First-principles data

At the PBEsol level, MnFeCo₂Ni₄ (Pmm2) (+1.2% [001] uniaxial strain) shows a net spin moment of 1.37 μB/atom.
According to r²SCAN0, YTaO₄ (P-4m2) has a calculated minimum direct energy gap of 5.389 eV. Experimentally, YTaO4 (C2/c) has an optical gap of 5.0 eV (single crystal, absorption edge from Tauc plots of polarized transmittance).
At the PBEsol level, InGa₂As₃ (P3m1) shows a wavenumber of the lowest-lying optical phonon at the Brillouin zone centre (negative if imaginary) of 42.17 1/cm.
At the SCAN level, TaWC2 (P4/mmm) shows an average DOS within approximately ±0.2 eV of the Fermi level of 0.381 states/eV per atom and a mean Fermi velocity ⟨v_F⟩ of 8.723 10⁵ m/s.
At the PBE level, rock-salt LiF (biaxial ε_∥ = -0.5%, (001) plane) shows an average volume per atom of 8.3 Å³/atom. When unstrained LiF (Fm-3m) is measured, the volume is 8.17 Å³/atom (diffraction).
At the HSE06@PBE level, a 2D sheet of Hf₃Se₅S (isotropic in-plane strain of +1.6%) shows an ionization energy of 6.28 eV.
At the SevenNet-0 (machine-learned potential) level, LiSnO3 (P4mm) shows a single-crystal elastic constant C11 of 185.4 GPa, a single-crystal elastic constant C12 of 48.04 GPa, a single-crystal elastic constant C13 of 76.54 GPa, a single-crystal elastic constant C33 of 205.7 GPa and a single-crystal elastic constant C44 of -4.07 GPa.
According to PBEsol, a 2D sheet of In₅GaTe₂Se₄ (isotropic in-plane strain of -1.5%) has a calculated minimum direct energy gap of 1.076 eV.
At the MACE-MPA-0 (machine-learned potential) level, InGaN₂ (P3m1) (biaxial ε_∥ = +2.4%, (0001) plane) shows an elastic strain energy of 11.43 meV per atom and an average of the two in-plane principal stresses (tension taken as positive) of 5.324 GPa.
At the optB88-vdW level, WReSeTe3 (Pm) shows a heat of formation of -0.07 eV atom⁻¹.
According to PET-OMAD-S+D3(BJ) (machine-learned potential), Mg2CdZnS4 (P3m1) (on the lattice of Mg2CdZnSe4) has a single-crystal elastic constant C44 of 19.04 GPa, an isotropic Poisson ratio (VRH) of 0.252, a polycrystalline longitudinal sound velocity of 4.623 km s⁻¹, a transverse acoustic velocity v_T in polycrystalline form of 2.664 km s⁻¹ and a Θ_D (elastic) of 301.8 K.
At the PBEsol level, Sc₂InGa₂N₅ (R-3m) (in the unit cell of Sc₂InAl₂N₅) (remark: doubtful) shows a direction-averaged hole mass m_h (harmonic mean) of 0.466 mₑ.